Calculated properties

AlCrMoO6 (P42nm) / r2SCAN+U and HSE06 / static relative permittivity: 22
B1 indium(III) arsenide / r²SCAN / calculated electronic band gap: 0.0 eV; vs expt.: InAs (F-43m): band gap 0.36 eV
SrYCuSe2S (Cmcm) / r2SCAN + SOC / n_i at 900 K: 2.3e+16 per cm³
AgPdCrO4 (Imma) / r2SCAN+U / calculated smallest valence-to-conduction band separation at the same k-point: 0.75 eV
Lu3SnC (Pm-3m) / r²SCAN / (1/ρ)(dρ/dT) at 300 K: 0.37 % per K / ρ(77 K): 5.4 μΩ-cm / resistivity of a 8 nm nanowire along the most favorable of the three axes at 300 K: 64 μΩ-cm / current-weighted carrier mean free path ℓ (300 K): 7.2 nm / Drude scattering time τ at 300 K: 14 fs / electron thermal conductivity k_e at 300 K (WF law): 25 W m-1 K-1
Sr2HoRuO6 (P21/c) / r²SCAN / Sr-projected ⟨ω_ph⟩: 126 cm-1 / Ho-projected ⟨ω_ph⟩: 150 cm-1 / Ru-projected ⟨ω_ph⟩: 272 cm-1 / O-projected ⟨ω_ph⟩: 395 cm-1
Rb2CrF5 (Pnma), 300 K / r2SCAN+U / 50% quantile of the κ_L-weighted phonon frequency distribution: 43 cm-1 / 90% quantile of the κ_L-weighted phonon frequency distribution: 236 cm-1
NaCrSi2O6 (C2/c), at 600 K / r2SCAN+U / 50% quantile of the κ_L-weighted phonon frequency distribution: 90 cm-1 / 90% quantile of the κ_L-weighted phonon frequency distribution: 402 cm-1